LiGa23Ge3 [C2] by LDA -> average DOS within approximately ±0.4 eV of the Fermi level 0.393 states/eV per atom
Pd<sub>8</sub>Cd<sub>5</sub>Au<sub>3</sub>Bi<sub>2</sub> [Cm] by PBEsol -> average DOS within approximately ±0.4 eV of the Fermi level 0.412 states/eV per atom, mixing enthalpy with respect to I4/mmm Pd<sub>4</sub>Au<sub>4</sub>Bi and I4/mmm Pd<sub>4</sub>Cd<sub>4</sub>Bi -32.97 meV atom⁻¹
NbIr<sub>3</sub> [Pm-3m], substitutional zinc on the iridium site, 1 in 24 by HISS -> average DOS within approximately ±0.4 eV of the Fermi level 0.247 states/eV per atom
HfNi<sub>2</sub>B<sub>2</sub> [I4/mmm], neutral antisite boron on the nickel sublattice, 25-atom cell by r2SCAN+rVV10 -> average DOS within approximately ±0.4 eV of the Fermi level 0.487 states/eV per atom
zirconium carbosulfide MAX phase, neutral missing sulfur atom, 32-atom cell by r²SCAN (remark: doubtful: the average over energy may be far from the value at the Fermi level itself, and can even change the other way) -> average DOS within approximately ±0.4 eV of the Fermi level 0.272 states/eV per atom
U<sub>2</sub>Fe<sub>2</sub>Sn [P4/mbm] by r2SCAN+SOC (remark: doubtful: the average over energy may be far from the value at the Fermi level itself, and can even change the other way) -> average DOS within approximately ±0.4 eV of the Fermi level 1.357 states/eV per atom
DyIr2Si2 [I4/mmm] by r²SCAN -> average DOS within approximately ±0.4 eV of the Fermi level 0.501 states/eV per atom, electron spin polarization in an energy window around E<sub>F</sub> -43.98 %, largest on-site spin moment 4.631 μB [observed: ordered moment = 10 μB (for Dy, neutron diffraction and Mössbauer study)]
MgLa<sub>2</sub>Sn<sub>9</sub> [P4/mmm], substitutional gallium on the tin site (site 3 of 4), 1 in 18 by OFR2 -> average DOS within approximately ±0.4 eV of the Fermi level 0.503 states/eV per atom
MnSnSe<sub>4</sub> [C2/m], neutral missing selenium atom (next to 2 Mn and 1 Sn), 36-atom cell by BEEF-vdW -> average DOS within approximately ±0.4 eV of the Fermi level 0.283 states/eV per atom, electron spin polarization in an energy window around E<sub>F</sub> 17.23 %, net spin magnetisation per cell 18.64 μB, largest on-site spin moment 3.490 μB
Au<sub>5</sub>Sn [R32], substitutional calcium on the tin site, 1 in 4 by r2SCAN+SOC -> average DOS within approximately ±0.4 eV of the Fermi level 0.280 states/eV per atom
marcasite-type ruthenium dinitride, substitutional bromine on the nitrogen site, 1 in 16 by BEEF-vdW -> average DOS within approximately ±0.4 eV of the Fermi level 0.460 states/eV per atom
ZrTi<sub>3</sub>C<sub>2</sub> [P-3m1] by r2SCAN+D3(BJ)-ATM -> average DOS within approximately ±0.4 eV of the Fermi level 0.770 states/eV per atom
Hf<sub>5</sub>Zn<sub>3</sub> [P4/mmm] by r²SCAN -> average DOS within approximately ±0.4 eV of the Fermi level 0.557 states/eV per atom
Y<sub>8</sub>C<sub>3</sub>NSe<sub>4</sub> [R-3m] by HSE06 -> average DOS within approximately ±0.4 eV of the Fermi level 0.142 states/eV per atom
SrPd<sub>4</sub>In [F-43m], substitutional potassium on the strontium site, 12.5% K by MS1 -> average DOS within approximately ±0.4 eV of the Fermi level 0.450 states/eV per atom
Ag<sub>2</sub>SnGeTe<sub>4</sub> [Fmm2] by BEEF-vdW -> average DOS within approximately ±0.4 eV of the Fermi level 0.200 states/eV per atom
Pd12Au3Bi [P4/mmm], Li substituting for Pd (site 3 of 5), 1 in 24 by LDA -> average DOS within approximately ±0.4 eV of the Fermi level 1.039 states/eV per atom
Mg<sub>3</sub>Pd<sub>4</sub>In<sub>2</sub> [P-3m1], substitutional gallium on the indium site, 1 in 8 by HSE06 -> average DOS within approximately ±0.4 eV of the Fermi level 0.309 states/eV per atom
LaAgCuZn<sub>3</sub> [P-6m2] by BEEF-vdW -> average DOS within approximately ±0.4 eV of the Fermi level 0.503 states/eV per atom
W3CoB3 [Cmcm] by r2SCAN+rVV10 -> average DOS within approximately ±0.4 eV of the Fermi level 0.404 states/eV per atom
Pd<sub>12</sub>AuIn<sub>3</sub> [P4/mmm], substitutional zinc on the indium site (site 2 of 2), 1 in 6 by r2SCAN+SOC -> average DOS within approximately ±0.4 eV of the Fermi level 0.773 states/eV per atom
RuBi<sub>2</sub>O<sub>6</sub> [C2/m] by HSE06 -> average DOS within approximately ±0.4 eV of the Fermi level 0.154 states/eV per atom
Co<sub>3</sub>AuSb<sub>12</sub> [R-3], neutral missing antimony atom (next to 1 Au, 1 Co and 2 Sb), 32-atom cell by HSE06 -> average DOS within approximately ±0.4 eV of the Fermi level 0.219 states/eV per atom
BaSrRu<sub>2</sub>O<sub>6</sub> [Imm2] by PBEsol -> average DOS within approximately ±0.4 eV of the Fermi level 0.566 states/eV per atom, electron spin polarization in an energy window around E<sub>F</sub> -6.33 %, largest on-site spin moment 1.145 μB, mixing enthalpy with respect to Imma SrRuO<sub>3</sub> and Imma BaRuO<sub>3</sub> 10.13 meV atom⁻¹
TaCo4Ag [F-43m], Au substituting for Ag, 1 in 4 by r²SCAN -> average DOS within approximately ±0.4 eV of the Fermi level 0.959 states/eV per atom, electron spin polarization in an energy window around E<sub>F</sub> -54.36 %, net spin magnetisation per cell 21.93 μB, largest on-site spin moment 1.621 μB
ZrV<sub>3</sub>Mo<sub>2</sub>N<sub>6</sub> [P3m1], neutral carbon interstitial, 48-atom cell by HSEsol -> average DOS within approximately ±0.4 eV of the Fermi level 0.346 states/eV per atom
Ti<sub>4</sub>C<sub>2</sub>AsSe [P-6m2], neutral titanium interstitial, 32-atom cell by v2-sregTM -> average DOS within approximately ±0.4 eV of the Fermi level 0.390 states/eV per atom
CaTi<sub>2</sub>O<sub>4</sub> [Cmcm] by r2SCAN+D3(BJ)+SOC -> average DOS within approximately ±0.4 eV of the Fermi level 0.409 states/eV per atom
AuAg<sub>2</sub> [Fddd], substitutional gallium on the gold site, 1 in 8 by HSE06 -> average DOS within approximately ±0.4 eV of the Fermi level 0.237 states/eV per atom
TiTaPt2Al4 [Pmm2], neutral Al vacancy (site 2 of 4), 32-atom cell by r²SCAN -> average DOS within approximately ±0.4 eV of the Fermi level 0.628 states/eV per atom
1T'-tantalum ditelluride, substitutional hafnium on the tantalum site (site 1 of 2), 1 in 9 by r²SCAN -> average DOS within approximately ±0.4 eV of the Fermi level 0.394 states/eV per atom
HfTi<sub>2</sub>C<sub>2</sub>N [I4mm], neutral hydrogen interstitial, 30-atom cell by HISS -> average DOS within approximately ±0.4 eV of the Fermi level 0.185 states/eV per atom